Simulation summary

## tetragonal InAlSb2 (space group P-4m2), +1% biaxial strain in the (001) plane
HSE results
calculated min. direct gap: 1.109 eV

## tetragonal KLiMg2As2 (space group P4mm)
r²SCAN results
calculated min. direct gap: 1.678 eV

## diamond (C), -1.2% uniaxial strain along [111]
GGA-PBEsol results
calculated min. direct gap: 5.463 eV
expt.: unstrained C (Fd-3m): smallest direct gap = 7.3 eV (ultraviolet reflectance with Kramers-Kronig analysis)

## phenacite-type Ge3N4, at 5 GPa
HSE results
calculated min. direct gap: 4.112 eV

## InGa2Al2P5 (space group Imm2), on the lattice of InGa2Al2As5
HSE results
calculated min. direct gap: 2.003 eV

## Zn2HgSTe2 (space group Imm2)
GW (G₀W₀@HSE06) results
calculated min. direct gap: 1.391 eV

## monoclinic Ba3MoS6 (space group C2/m)
HSE results
calculated min. direct gap: 0.731 eV

## orthorhombic BaMg2S3 (space group Immm)
HSE results
calculated min. direct gap: 3.197 eV

## NaICl2 (space group C2/c)
r2SCAN+D3(BJ) results
calculated min. direct gap: 2.016 eV

## tetragonal B3N2P (space group I-4m2), at 10 GPa
DD-RSH-CAM results
calculated min. direct gap: 2.665 eV

## orthorhombic In2Ga3P2As3 (space group Imm2), -1% biaxial strain in the (001) plane
HSE results
calculated min. direct gap: 1.139 eV
total energy per atom referenced to zero strain: 1.709 meV/atom
mean in-plane normal stress in the tension-positive convention: -1.157 GPa

## SrTe2 (space group I4/mcm)
HSE results
calculated min. direct gap: 2.070 eV

## tetragonal GaAl4Sb5 (space group I-4m2)
r²SCAN results
calculated min. direct gap: 1.168 eV
expt.: Al0.8Ga0.2Sb (alloy, F-43m): band gap = 1.49 eV (300 K, cast ingot, p-type 8.6e17 to 2.8e18 cm-3, optical)

## orthorhombic BaCO3 (space group Ama2), on the lattice of SrCO3
mBJ results
remark: doubtful: a control may not isolate what it is meant to, or may not be quite as described
calculated min. direct gap: 6.396 eV

## BiVO4 (space group C2/m), on the lattice of InVO4
HSE results
calculated min. direct gap: 3.205 eV

## rhombohedral BaSrSeTe (space group R3m)
SCAN+rVV10 results
calculated min. direct gap: 2.501 eV